formula, space group, system, method, result, experiment
rhombohedral CuIrBa2, "R3m, no. 160", under an applied pressure of 0.5 GPa, DFT (PBEsol), density of electronic states g(E) within roughly 0.2 eV on either side of the Fermi level 0.441 states/eV per atom, -
tetragonal Au3Fe, "I4/mmm, no. 139", -, PBEsol+SOC, density of electronic states g(E) within roughly 0.2 eV on either side of the Fermi level 1.014 states/eV per atom; largest atomic spin magnetic moment 3.105 μB; magnitude of the largest atomic orbital magnetic moment 0.041 μB, "Au3Fe (alloy, Fm-3m): ordered moment 3 μB (for Fe, SQUID magnetometry)"
Au3Cu, P4/mmm, -, DFT (PBEsol), E_form -0.03 eV/atom, Au3Cu (phase not stated): formation enthalpy -16.1 kJ/mol (298 K)
monoclinic ZnBe3SeTe3, "Pm, no. 6", +2% equibiaxial strain in (100), GLLB-SC, calculated band-gap energy 2.43 eV, -